PET-MAD-S 1.6 (machine-learned potential) run on V2Nb2CN3 (P3m1) finished: formation energy = -1.0 eV atom⁻¹
DFT (r2SCAN) run on Sr2MnSnO6 (I4/m), +1.2% biaxial strain in the (001) plane finished: total magnetic moment per atom = 0.3 μB/atom
DFT (LDA) run on MgYCu4 (F-43m) finished: mean atomic volume = 14 Å^3/atom
MACE-MPA-0 (machine-learned potential) run on ordered Mg0.4Zn0.6Se (I4/mmm) finished: mean atomic volume = 20 Å^3/atom
DFT-PBEsol run on C40 CrSi2 (P6222), -1.2% uniaxial strain along [0001] finished: mean atomic volume = 12 Å^3/atom; vs experimental value: unstrained CrSi2 (P6422): volume = 12.02 Å³/atom (diffraction)
DFT-PBEsol run on AlSc2Cs3Sb3H3 (R3) finished: K_0 = 22 GPa
hybrid DFT (HSE06) run on Zn4Hg2S3Se3 (P3m1) finished: mean atomic volume = 23 Å^3/atom
PET-MAD-S 1.6 (machine-learned potential) run on MgRaPH (P3m1) finished: Hill-averaged shear modulus G_H = 18.65 GPa, Hill Young's modulus E_H = 48.80 GPa, C11 = 79.13 GPa, C12 = 37.27 GPa, C13 = 30.27 GPa, C33 = 46.32 GPa
MACE-MPA-0 (machine-learned potential) run on Zr4Si2CN (P-3m1), (0001) in-plane biaxial strain of -0.75% (remark: without LO-TO splitting) finished: ω_max(Γ) = 463 1/cm
hybrid DFT (HSE06) run on gamma′-AlNi3, uniaxial strain ∥ [001]: -1% finished: wavenumber of the lowest-lying optical phonon at the Brillouin zone centre (negative if imaginary) = 214.6 1/cm
DFT (r2SCAN) run on Al4PAsSb2 (Cm) finished: calculated band gap = 0.9 eV
DFT-PBEsol run on HgZn4STe4 (R3m), +0.5% uniaxial strain along [1-100] finished: mean atomic volume = 27 Å^3/atom
DFT-PBEsol run on ZnHg3MgTe5 (R3m), uniaxial strain ∥ [11-20]: -2.4% finished: strain energy = 2.411 meV per atom, uniaxial stress (tension positive) = -0.979 GPa
DFT-PBEsol run on MgAgZn (P-6m2) finished: Θ_D (elastic) = 301.1 K
DFT (LDA) run on 1T-SnSe2 (P-3m1), uniaxial strain ∥ [1-100]: +2.25% (remark: doubtful: it relaxed to a cell whose proportions differ from the given one's by over 8%) finished: strain energy = 3.289 meV per atom, uniaxial stress (tension positive) = 1.686 GPa
DFT (LDA) run on NbWMoS6 (Cm) (remark: doubtful: it includes the strain energy of another functional's geometry) finished: formation energy = -1.1 eV atom⁻¹
HISS run on NiCuGe3O8 (Cm) finished: total magnetic moment per atom = 0.2 μB/atom
r2SCAN0 run on TlKS (P3m1) finished: mean atomic volume = 32 Å^3/atom
SevenNet-l3i5 (machine-learned potential) run on ZrNaRb2OF5 (I4mm) finished: formation energy = -3.1 eV atom⁻¹
DFT-PBEsol run on LaRhSi (P4/nmm) (remark: without LO-TO splitting) finished: ω_max(Γ) = 329 1/cm
PET-MAD-S 1.6 (machine-learned potential) run on In3P2As (P-3m1) finished: K_0 = 72 GPa
HSE06+D3 run on Se5S3 (P1), at 2 GPa finished: mean atomic volume = 25 Å^3/atom
DFT (r2SCAN) run on Rh3Sn (P63/mmc), on the lattice of Ni3Sn finished: ab-plane electron-phonon resistivity at 300 K = 20.84 μΩ cm, ρ_c (phonon-limited, 300 K) = 9.747 μΩ cm, electron-phonon coupling strength λ = 0.399, conduction-electron mean free path at 300 K = 7.480 nm
OFR2 run on GaAl2Sc3N6 (P3m1) finished: mean atomic volume = 13 Å^3/atom